First-principles data

Task: estimate the GGA-PBE result for orthorhombic CoMgF₄ [No. 65].
Answer: largest spin moment on one atom 2.640 μB

Task: estimate the PBE+U result for Co3O4 [Fd-3m] (-2.25% biaxial strain in the (111) plane) (remark: not the ground state).
Answer: largest spin moment on one atom 2.295 μB
Experimentally, unstrained Co3O4 (Fd-3m) has an ordered moment of 3.25 μB (for Co, 4.2 K, Co2+ site).

Q: What does GGA-PBEsol give for monoclinic TaRuO₄ [No. 14]?
A: The largest spin moment on one atom is 0.401 μB.

Q: What does DFT-LDA give for LiVNbO4 [P4322] (remark: not the ground state)?
A: The largest spin moment on one atom is 2.174 μB.

Q: What does PBE+U give for MnCoTiO4 [Cmcm]?
A: The largest spin moment on one atom is 4.610 μB.

Task: estimate the HSE result for a two-dimensional structure of CoBr₂ (under an in-plane biaxial strain of +1.5%).
Answer: largest spin moment on one atom 2.629 μB

Q: What does r²SCAN give for tetragonal KMn₂Nb₃O₁₀ [No. 123]?
A: The largest spin moment on one atom is 4.620 μB.

Q: What does LDA+U give for rhombohedral Li₂NiMn₃O₈ [No. 166] (ε_biax = +1% in the (0001) plane, all other strains zero) (remark: not the ground state)?
A: The largest spin moment on one atom is 3.105 μB.
In experiments on unstrained LiNi0.5Mn1.5O4 (cation-ordered cubic spinel, P4332), the ordered moment is 2.8 μB (for Mn, 5 K, neutron powder diffraction).

Q: What does GGA-PBE give for Ni5Ga3Pb2 [Cmcm]?
A: The largest spin moment on one atom is 0.000 μB.

Q: What does r²SCAN give for tetragonal Ba₃FeVO₇ [No. 107]?
A: The largest spin moment on one atom is 3.870 μB.

Task: estimate the rSCAN result for trigonal ordered MnS₀.₅Se₀.₅ [No. 156] (remark: not the ground state).
Answer: largest spin moment on one atom 4.395 μB

Q: What does GGA-PBEsol give for cubic CoCdCr₄O₈ [No. 216] (lattice fixed to that of CoZnCr₄O₈)?
A: The largest spin moment on one atom is 2.831 μB.

Task: estimate the HSE result for tetragonal KLaFeTaO₆ [No. 99] (lattice fixed to that of KLaAlTaO₆).
Answer: largest spin moment on one atom 3.986 μB

Q: What does GGA-PBE give for tetragonal Cu₆RuPdN₂ [No. 123] (remark: doubtful)?
A: The largest spin moment on one atom is 1.429 μB.

Q: What does r²SCAN give for tetragonal CaNi₂Nb₂O₇ [No. 139]?
A: The largest spin moment on one atom is 1.100 μB.

Task: estimate the GGA-PBEsol result for cubic perovskite KNiF₃.
Answer: largest spin moment on one atom 1.565 μB
In experiments on it, the ordered moment is 2.2 μB (perovskite, for Ni).

Task: estimate the GGA-PBE result for Ba3MnSb3 [Cmce].
Answer: largest spin moment on one atom 3.700 μB

Q: What does PBE+U give for MnTi2O5 [Cmcm]?
A: The largest spin moment on one atom is 4.570 μB.

Task: estimate the HSE03 result for Bi2RuFeO6 [C2/m].
Answer: largest spin moment on one atom 4.188 μB

Task: estimate the PBE+U result for monoclinic LiFeP₂O₇ [No. 4].
Answer: largest spin moment on one atom 4.370 μB
Experimentally, LiFeP2O7 (P21) has an ordered moment of 4.6 μB (for Fe, at 1.5 K).

Q: What does GGA-PBEsol give for a sheet of VFeCl6?
A: The largest spin moment on one atom is 3.666 μB.

Q: What does PBE+U give for monoclinic Cs₄VO₄ [No. 15]?
A: The largest spin moment on one atom is 0.950 μB.

Q: What does DFT-LDA give for Cs2FeGaS4 [C2] (+1.5% biaxial strain in the (001) plane)?
A: The largest spin moment on one atom is 3.307 μB, the energy relative to the unstrained cell is 1.237 meV/atom and the mean in-plane stress, positive in tension is 0.555 GPa.

Q: What does GGA-PBE give for trigonal CaMn₂Sb₂ [No. 164] (at a pressure of 6 GPa)?
A: The largest spin moment on one atom is 3.537 μB.
In experiments on CaMn2Sb2 (P-3m1), the ordered moment is 3.38 μB (for Mn, by neutron diffraction, on a powder, where another study found 2.8 μB).